{"formula": "ZnSc2S4 (zinc scandium sulfide)", "sg": "Fd-3m, cubic", "xc": "DFT-HSE06", "theoretical direct gap Eg^dir [eV]": 1.59, "density [g/cc]": 3.25, "formation energy with respect to competing phases [meV atom⁻¹]": 0, "experimental value": "optical gap = 2.1 eV (spinel, optical absorption)"}
{"formula": "Cs2SiP2", "sg": "Ibam, orthorhombic", "xc": "DFT-HSE06", "theoretical direct gap Eg^dir [eV]": 2.42}
{"formula": "LuYCl3 (lutetium yttrium chloride)", "sg": "C2/m, monoclinic", "xc": "DFT-HSE06", "theoretical direct gap Eg^dir [eV]": 1.43}
{"formula": "KNa(BH4)2", "sg": "R-3m", "xc": "DFT-HSE06", "theoretical direct gap Eg^dir [eV]": 7.51}
{"formula": "PbGe3Se4", "sg": "R3m, rhombohedral", "xc": "DFT-HSE06", "theoretical direct gap Eg^dir [eV]": 0.62}
{"formula": "K4Li3Be3(BF4)F12", "sg": "P1, triclinic", "xc": "DFT-PBEsol", "theoretical direct gap Eg^dir [eV]": 6.93}
{"formula": "antimony telluroiodide", "sg": "P3m1, trigonal", "xc": "DFT-HSE06", "theoretical direct gap Eg^dir [eV]": 1.24}
{"formula": "Bi3O2SI3", "sg": "P4mm, tetragonal", "xc": "DFT-HSE06", "theoretical direct gap Eg^dir [eV]": 1.33}
{"formula": "Pb2InS2I", "sg": "R3m, rhombohedral", "xc": "DFT-r2SCAN", "theoretical direct gap Eg^dir [eV]": 0.92}
{"formula": "CeCl2F6", "sg": "Cm, monoclinic", "xc": "DFT-HSE06", "theoretical direct gap Eg^dir [eV]": 2.31}
{"formula": "rocksalt silver iodide", "xc": "DFT-HSE06", "theoretical direct gap Eg^dir [eV]": 3.55, "experimental value": "AgI (P63mc): band gap = 2.8 eV"}
{"formula": "Na2LiSbSe3", "sg": "P212121, orthorhombic", "xc": "DFT-HSE06", "theoretical direct gap Eg^dir [eV]": 2.73}
{"formula": "rubidium zirconate", "sg": "Cmc21, orthorhombic", "xc": "DFT-HSE06", "theoretical direct gap Eg^dir [eV]": 4.62}
{"formula": "PbMg(CO3)2", "sg": "R-3", "xc": "DFT-HSE06", "theoretical direct gap Eg^dir [eV]": 5.95}
{"formula": "ZrICl4", "sg": "C2, monoclinic", "xc": "optB86b-vdW", "theoretical direct gap Eg^dir [eV]": 0.59}
{"formula": "BiAuO2 (bismuth gold oxide)", "sg": "C2/c, monoclinic", "xc": "DFT-HSE06", "theoretical direct gap Eg^dir [eV]": 1.67}